Q: What does HSE06@PBE give for monoclinic O3 S1 Sr1(010) (P2$_1$/m) (13.1 Å thick film)?
A: The calculated smallest valence-to-conduction band gap at the same k-point is 5.427 eV.

Q: What does HSE06@PBE give for a two-dimensional (2D) nanosheet of alpha-PtO$_2$ (P6$_3$mc) (1 monolayer)?
A: The electron affinity (EA) is 4.9 eV.

Q: What does revPBE give for a two-dimensional (2D) nanosheet of orthorhombic Mo1 Te4 W1 (Pmn2$_1$) (1 monolayer)?
A: The WF is 4.4 eV.

Q: What does PBE+D3(BJ) give for orthorhombic Al1 Ga2 N3(010) (Imm2) (9.5 Å thick film)?
A: The VBM depth below vacuum is 5.9 eV.

Q: What does DFT (PBEsol) give for HgGeSe2 (Pmn21)?
A: The lowest q = 0 optical phonon frequency ν$_{opt}$ (minus sign if imaginary) is 30.55 cm^-1.

Task: estimate the PBE0@PBE result for the (101) surface of NaInTe2 (I4/mcm) (8.1 Å film).
Answer: VBM depth below vacuum 5.8 eV

Q: What does DFT (PBEsol) give for a neutral vacant Ni site (next to 2 As, 2 Ni and 4 P) in monoclinic As1 Ni2 P1 (C2/m) (periodic cell with 32 atoms)?
A: The near-Fermi-level density of states (DOS, window half-width ≈ 0.4 eV) is 0.490 states/eV per atom.

Task: estimate the PBEsol+D3(BJ) result for a neutral Li interstitial in CdZn5O6 (P3m1) (36-atom cell, from the pure elements) (remark: doubtful: it includes the strain energy of another functional's geometry).
Answer: defect formation enthalpy ΔH$_f$ -1.8 eV

Task: estimate the DFT-LDA result for trigonal Ga2 Se1 Te1 (P3m1) (remark: doubtful: it includes the strain energy of another functional's geometry).
Answer: ΔH$_f$ -0.4 eV per atom

Task: estimate the rev-vdW-DF2 result for a two-dimensional (2D) nanosheet of orthorhombic GeS (N = 2 layers).
Answer: electron affinity (EA) 3.7 eV
As measured, GeS (Pnma) has an electron affinity of 4.11 eV (photoemission ionisation energy minus band gap).

Q: What does rev-vdW-DF2 give for a neutral I interstitial in CdCl2-type NiI$_2$ (periodic cell with 24 atoms)?
A: The maximum host-atom displacement Δr$_{max}$ is 0.387 angstrom.

Task: estimate the DFT (PBEsol) result for tetragonal Al3 Ru2(001) (I4/mmm) (7.1 Å thick film).
Answer: specific surface energy 1.5 J m⁻²

Q: What does DFT (PBE) give for rhombohedral Al1 B1 N1 Sb1 (R3m)?
A: The near-Fermi-level density of states (DOS, window half-width ≈ 0.4 eV) is 0.138 states/eV per atom.

Task: estimate the DFT (PBEsol) result for a two-dimensional (2D) nanosheet of Mo1 S4 Ta1.
Answer: near-Fermi-level density of states (DOS, window half-width ≈ 0.4 eV) 0.430 states/eV per atom and maximum phonon frequency at Γ (simulation cell) 410.3 cm^-1

Q: What does DFT (PBE) give for cubic Rb (Im$\bar{3}$m)?
A: The near-Fermi-level density of states (DOS, window half-width ≈ 0.4 eV) is 0.890 states/eV per atom.

Q: What does revPBE give for orthorhombic Mo1 Ta1 W1(100) (Fmm2) (7.9 Å thick film) (remark: doubtful: it includes the strain energy of another functional's geometry)?
A: The specific surface energy is 3.5 J m⁻².

Q: What does RPBE give for CdMgZnO3 (Cm)?
A: The calculated VBM–CBM gap is 1.1 eV.

Task: estimate the DFT (PBE) result for orthorhombic Ge3 O16 Si1 Sn4 (Pmm2).
Answer: calculated VBM–CBM gap 1.0 eV

Task: estimate the HSE06 hybrid DFT result for a sheet of PbSe.
Answer: calculated VBM–CBM gap 2.6 eV

Q: What does DFT (PBEsol) give for orthorhombic Al1 As1 B2 P2(010) (Imm2) (6.9 Å thick film)?
A: The mean nearest-neighbour distance is 2.055 angstrom, the distance between the top and bottom atomic planes of the slab is 5.771 angstrom and the minimum interatomic distance is 1.944 angstrom.

Q: What does r²SCAN+D4 give for a two-dimensional (2D) nanosheet of trigonal S3 Sb2 (P$\bar{3}$m1) (1 monolayer)?
A: The VBM depth below vacuum is 6.0 eV.

Task: estimate the DFT (PBEsol) result for the (11-20) surface of Li2TaNbO6 (R-3) (10.4 Å film) (remark: doubtful: it includes the strain energy of another functional's geometry).
Answer: specific surface energy 1.1 J m⁻²

Task: estimate the DFT (PBE) result for C1b NiMnSb(110) (10.4 Å thick film).
Answer: specific surface energy 1.2 J m⁻²

Task: estimate the r2SCAN meta-GGA result for hexagonal Al5 Mo1 (P6$_3$22).
Answer: lattice parameter a 4.869 angstrom and c 8.825 angstrom
Experiment gives it a = 4.912, c = 8.86 Å (diffraction).

Task: estimate the DFT (PBEsol) result for fergusonite LaNbO$_4$(010) (C2/c) (5.7 Å thick film).
Answer: mean nearest-neighbour distance 1.927 angstrom, distance between the top and bottom atomic planes of the slab 4.724 angstrom and minimum interatomic distance 1.825 angstrom

Q: What does GFN1-xTB (tight binding) give for SnGeSi10 (Cm)?
A: The calculated largest gap near E$_F$ is 0.263 eV and the calculated ε(lowest unoccupied) − ε(highest occupied) is 0.263 eV.

Task: estimate the DFT (PBE) result for Bi2Sb2SeSTe4 (Cm) (remark: doubtful: it includes the strain energy of another functional's geometry).
Answer: ΔH$_f$ -0.2 eV per atom

Task: estimate the HSE06@PBE result for SrC$_2$-I(110) (5.8 Å thick film).
Answer: VBM depth below vacuum 5.5 eV

Q: What does DFT (PBEsol) give for Ni at the Co position in trigonal Co2 Cu1 (P$\bar{3}$m1) (1 in every 18 substituted)?
A: The energy of substitution is 0.0 eV.

Q: What does DFT (PBE) give for a thin film exposing the (100) face of Ge1 N2 O1 Si1 (thickness ≈ 10 Å, indices referred to the ordered cell, P substituted for the outermost N)?
A: The VBM depth below vacuum is 5.7 eV.

Task: estimate the DFT (PBEsol) result for Si substituting for In in In2AuSb3 (Cm) (1 in 10).
Answer: near-Fermi-level density of states (DOS, window half-width ≈ 0.4 eV) 0.458 states/eV per atom

Task: estimate the DFT (PBEsol) result for a neutral vacant Cu site in trigonal Al1 Cu2 Ga1 O4 (P$\bar{3}$m1) (referenced to the elemental phases, 32 atoms per supercell, biaxial ε$_∥$ = -1.2% in (0001)).
Answer: defect formation enthalpy ΔH$_f$ 1.2 eV